Simulation summary

Compound	Space group	System	Theory	Calculated band gap [eV]	expt.
HfTiN	Cmmm	(010) surface, 14.9 Å film	r²SCAN+rVV10	0.00	-
MoSeS	Pm	-	GW (G₀W₀@PBE)	1.16	MoSeS (P3m1): optical gap 1.68 eV (film, 1 layer, photoluminescence)
ordered W0.5Mo0.5Se2	No. 12	two-dimensional crystal, 2 layers	LDA	1.13	W0.5Mo0.5Se2 (monolayer, P63/mmc): optical gap 1.57 eV (monolayer, 300 K, photoluminescence)
ordered W0.5Mo0.5Si2	No. 11	(010) face, 9.0 Å film	PBE	0.00	-
orthorhombic zinc germanium dinitride	-	(010) face, 9.7 Å film	HSE06@PBE	2.81	bulk ZnGeN2 (orthorhombic, Pna21): band gap 3.3 eV (direct)
ordered ZnS0.5Se0.5	No. 156	(11-20) face, 7.8 Å film	LDA	2.64	-
Li3Ga2	No. 166	-	revPBE	0.00	-
HfBiZn	No. 123	-	r²SCAN	0.00	-